Calculated properties

Calculations on beta-V₂O₅ (-2.4% (001) biaxial strain) with SCAN+rVV10 (remark: doubtful: the cell isn't fully relaxed) yield an energy relative to the unstrained cell of 11.91 meV/atom and a mean in-plane stress, positive in tension of -7.565 GPa.
With PBEsol, we obtain for SnNi₃ (P6₃/mmc, No. 194) (-0.8% (0001) biaxial strain) a volume of 12.3 Å³/atom. Measurements on unstrained SnNi3 (P63/mmc) find a volume of 12.89 Å³/atom (diffraction).
Calculations on CuAgMg (P4/nmm, No. 129) with AM05 yield a density of states within about 0.2 eV of the Fermi level of 0.306 states/eV per atom.
Calculations on alpha-rhombohedral B (10 GPa) with PET-OMAD-S (machine-learned potential) yield a bulk modulus of 224 GPa. Experimentally, B (β-rhombohedral (R-105), R-3m) at ambient pressure has a bulk modulus of 185 GPa (neutron diffraction).
Calculations on InZnTi₄O₂ (P6̄m2, No. 187) (+2.4% (101̄0) biaxial strain) with vdW-DF3-opt1 yield a theoretical band gap of 0.00 eV.
With r2SCAN, we obtain for Mg₂SrBa₃As₄ (Cm, No. 8) a mean electron effective mass of 0.39 m_e.
With PBEsol, we obtain for AuKC₂ (P4₂/mmc, No. 131) (-2.4% (001) biaxial strain) an energy relative to the unstrained cell of 22.50 meV/atom and a mean in-plane stress, positive in tension of -6.468 GPa.
Calculations on Ni₂CuMo (I4/mmm, No. 139) (keeping the MoPtNi₂ lattice) with TM yield a density of states within about 0.2 eV of the Fermi level of 1.024 states/eV per atom, a mean Fermi velocity of 1.897 10⁵ m/s, a spin polarisation near the Fermi level of 11.88 % and a largest spin moment on one atom of 0.330 μB.
With PET-OMAD-S (machine-learned potential), we obtain for Hf3ZrN4 (Pmm2) (remark: without LO-TO splitting) a highest zone-center phonon frequency of 637 cm-1.
With PET-OMat-S (machine-learned potential), we obtain for Mg2SeTe (R3m) (-1.2% biaxial strain in the (0001) plane) (remark: without LO-TO splitting) a highest zone-center phonon frequency of 292 cm-1.
With OFR2, we obtain for Mo₃ZrCN₃ (P3m1, No. 156) (remark: doubtful: it includes the strain energy of another functional's geometry) a formation energy of -0.74 eV/atom.
Calculations on TiTeHBr (R3m, No. 160) with r²SCAN+D3(BJ) yield a lowest optical phonon at the zone centre (negative if imaginary) of 106.6 cm⁻¹.